Simulation summary

Task: estimate the MS2 result for Ca4H3F5 [P-43m].
Answer: E$_{f}$ -2.66 eV/atom

Q: What does WC give for InGa$_{2}$Zn [P4/mmm, No. 123]?
A: The E$_{f}$ is 0.11 eV/atom.

Task: estimate the PBEsol result for Au$_{6}$Zn$_{2}$Cu [P$\bar{1}$, No. 2].
Answer: E$_{f}$ -0.14 eV/atom

Q: What does LAK give for Pt3Al [I4/mcm]?
A: The E$_{f}$ is -0.69 eV/atom.
In experiments on Pt3Al (P4/mbm), the formation enthalpy is -280 kJ/mol (quoted from the de Boer 1988 and Pretorius 1991 compilations).

Q: What does MACE-MPA-0 (machine-learned potential) give for NbPd6Sn [P4/mmm]?
A: The E$_{f}$ is -0.46 eV/atom.

Q: What does LDA give for RuNi [P3m1, No. 156] (remark: doubtful: it includes the strain energy of another functional's geometry)?
A: The E$_{f}$ is 0.17 eV/atom.

Task: estimate the r2SCAN result for Sc$_{4}$PtAg$_{3}$ [P4/mmm, No. 123].
Answer: E$_{f}$ -0.55 eV/atom

Q: What does PBEsol give for Cd$_{3}$Pt$_{4}$Li [I4/mmm, No. 139]?
A: The E$_{f}$ is -0.36 eV/atom.

Q: What does optB88-vdW give for KCaP [P-62m]?
A: The E$_{f}$ is -0.68 eV/atom.

Task: estimate the r2SCAN result for La2ZnCd [Pmm2].
Answer: E$_{f}$ -0.33 eV/atom

Q: What does HSE06 give for Ti2AgNiAl2 [P-6m2] (remark: doubtful: it includes the strain energy of another functional's geometry)?
A: The E$_{f}$ is -0.28 eV/atom.

Task: estimate the HSE06 result for InGa2PBi2 [I-4m2].
Answer: E$_{f}$ -0.07 eV/atom